crystal, space group, case, expt., method, compression modulus [GPa]
GeSi3, P-4m2, -, -, LDA, 90
SnSi3Ge4, P-43m, -, -, GFN1-xTB (tight binding), 75
Hg6S5Te, P3m1, -, -, PET-OMat-S (machine-learned potential), 45
NaCl-type TlI, -, -, TlI (Cmcm): bulk modulus 17.1 GPa, PET-OMat-S (machine-learned potential), 14
intermetallic LiAg7, Fm-3m, -, -, LDA, 119
cinnabar-type HgTe, -, -, HgTe (4-coordinated): bulk modulus 42.3 GPa, PBEsol, 32
lithium fluoride LiF, Fm-3m, -, "bulk modulus 67.1 GPa (rocksalt, 293 K)", PBE+D4, 71
Hg3SeTe2, P3m1, -, -, PBE, 36
Zn5Se2Te3, Cm, -, -, Stillinger-Weber (force field), 72
Cs2PtAuF6, Fm-3m, -, -, CHGNet 0.3.0 (machine-learned potential), 41
TaMo2, Fmmm, -, -, PBE, 239
barium hafnium tin oxide Ba3HfSn2O9, P4/mmm, -, -, MACE-MPA-0 (machine-learned potential), 141
zinc-blende TaC, -, -, TaC (Fm-3m): bulk modulus 344 GPa (room-temperature experiment of Brown et al. 1966), PBE, 227
Ti2AlN, P63/mmc, -, bulk modulus 169 GPa (MAX phase), PET-OMat-S (machine-learned potential), 145
fcc Au, -, -, bulk modulus 173 GPa, SevenNet-l3i5 (machine-learned potential), 139
BaLaNi2O6, P4/mmm, -, -, SevenNet-0 (machine-learned potential), 127
cinnabar-phase CdTe, -, -, CdTe (F-43m): bulk modulus 42.1 GPa, bond-order (force field), 35
indium gallium arsenide InGa4As5, R3m, -, -, PET-OMat-S (machine-learned potential), 56
hafnium vanadium nitride HfV3N4, Pm-3m, -, -, PET-OMAD-S (machine-learned potential), 328
Al2PAs, R3m, -, -, PET-OMAD-S (machine-learned potential), 76
SbO2, Fm-3m, -, SbO2 (β): bulk modulus 105 GPa, PBEsol, 176
intermetallic CdAg, Pm-3m, lattice fixed to that of MgAg, -, PBEsol, 110
rock-salt YN, Fm-3m, -, -, PBEsol, 172
barium chloride BaCl2, P-3m1, -, BaCl2 (Pnma): bulk modulus 47.2 GPa, PET-OMAD-S+D3(BJ) (machine-learned potential), 18
In4Al2P3N3, Cm, -, -, PET-OMat-S (machine-learned potential), 91
Pd, Fm-3m, -, bulk modulus 180 GPa (fcc), PBEsol, 205
sodium palladium oxide NaPd2O3, R-3m, -, -, MACE-MPA-0 (machine-learned potential), 50
V, Im-3m, -, bulk modulus 158 GPa, PBE, 183
Al3P2As, P3m1, -, -, PBE, 77
Cu3Au-type NbIr3, -, -, -, PBE, 315
V2HfCN2, P3m1, -, -, PET-OMAD-S (machine-learned potential), 274
lead germanide PbGe, F-43m, -, -, PBE, 35